We ran DFT-r2SCAN on ordered CdS₀.₇₅Te₀.₁₂₅Se₀.₁₂₅ in No. 6 and found that its atomic volume is 27 Å^3/atom.
When Au₂In in No. 62 is calculated with DFT-r2SCAN, the atomic volume is 20 Å^3/atom.
When Au3BiSe4 in I-42m is calculated with PET-OMat-S (machine-learned potential), the atomic volume is 29 Å^3/atom.
We ran PET-OMat-S (machine-learned potential) on N₃TiVZr in No. 156 (+2.4% biaxial strain parallel to (0001)) and found that its atomic volume is 10 Å^3/atom.
We ran PET-OMat-S (machine-learned potential) on As₂Ga₃P in No. 12 (C2/m-ordered, unlike-pair fraction 56%) (remark: doubtful) and found that its atomic volume is 19 Å^3/atom.
When Co6PtGe4 in P3m1 (-1.5% biaxial strain in the (0001) plane) is calculated with DFT-r2SCAN (remark: doubtful), the atomic volume is 13 Å^3/atom.
We ran DFT-r2SCAN on Be2GeSiSb4 in I-4 and found that its atomic volume is 25 Å^3/atom.
When Hf2GaN in R-3m (-1% uniaxial strain along [11-20]) is calculated with DFT-PBEsol, the atomic volume is 15 Å^3/atom.
We ran DFT-PBEsol on F₆KRh in No. 148 (+2% biaxial strain parallel to (101̄0)) and found that its atomic volume is 15 Å^3/atom.
When BaO₆SbTa in No. 149 is calculated with MS2, the atomic volume is 16 Å^3/atom.
We ran DFT-HSE06 on AuSe₂Sr in No. 12 and found that its atomic volume is 28 Å^3/atom.
We ran DFT (LDA) on Cd₂N₄NbW in No. 187 and found that its atomic volume is 11 Å^3/atom.
We ran MACE-MPA-0 (machine-learned potential) on MgO₄Sr in No. 5 and found that its atomic volume is 13 Å^3/atom.
When GeO₈P₂Sr in No. 12 (+2.4% biaxial strain parallel to (001)) is calculated with DFT-r2SCAN, the atomic volume is 13 Å^3/atom. When unstrained GeO8P2Sr (C2/c) is measured, the volume is 12.17 Å³/atom (293 K, diffraction).
When MoPt₁₂ in No. 204 is calculated with revTPSS, the atomic volume is 16 Å^3/atom.
When Y4Sb3Bi in Pmmm is calculated with DFT-PBEsol, the atomic volume is 29 Å^3/atom.
We ran DFT-HSE06 on Ga₂Mo₃Ru₃ in No. 160 and found that its atomic volume is 14 Å^3/atom.
We ran PET-OMat-S (machine-learned potential) on BFe₅Si₂ in No. 140 and found that its atomic volume is 10 Å^3/atom.
We ran DFT-PBEsol on famatinite-type In3GaAs4 in I-42m (-3% uniaxial strain along [001]) and found that its atomic volume is 27 Å^3/atom.
When Ag₃Hg in No. 221 is calculated with PET-OMAD-S (machine-learned potential), the atomic volume is 18 Å^3/atom.
We ran DFT-HSE06 on RhTa₅ in No. 65 (+2% uniaxial strain parallel to [100]) and found that its atomic volume is 17 Å^3/atom.
We ran DFT-PBEsol on Ag3Sn5 in Cm and found that its atomic volume is 23 Å^3/atom.
We ran DFT-PBEsol on CdCu₂GeSe₂Te₂ in No. 1 and found that its atomic volume is 25 Å^3/atom.
We ran r2SCAN+rVV10 on Cl₆GaTa₂ in No. 12 and found that its atomic volume is 23 Å^3/atom.
When Cu5FCl4 in I4/mmm is calculated with DFT-PBEsol, the atomic volume is 16 Å^3/atom.
We ran DFT-r2SCAN on N₆Zn in No. 5 (+2.4% biaxial strain parallel to (010)) and found that its atomic volume is 14 Å^3/atom.
We ran DFT-r2SCAN on Ag₃Au₃O₄ in No. 166 (+2.4% uniaxial strain parallel to [0001]) and found that its atomic volume is 17 Å^3/atom.
When sodium in No. 229 is calculated with DFT-PBEsol, the atomic volume is 36 Å^3/atom. Experiment gives it a volume of 37.98 Å³/atom (78 K, diffraction).
We ran DFT-PBEsol on Ni2Pd2Au3In2 in P1 (P1 order) and found that its atomic volume is 16 Å^3/atom.
When Ag₂Co₃Ta₂ in No. 160 is calculated with DFT-PBEsol, the atomic volume is 14 Å^3/atom.
When FeMnPtTi in No. 216 (+2.25% biaxial strain parallel to (001)) is calculated with MACE-MPA-0 (machine-learned potential), the atomic volume is 14 Å^3/atom.
When α-boron oxide (-1.5% uniaxial strain parallel to [0001]) is calculated with DFT-r2SCAN, the atomic volume is 9 Å^3/atom. As measured, unstrained B2O3 (P3121) has a volume of 9.05 Å³/atom (diffraction).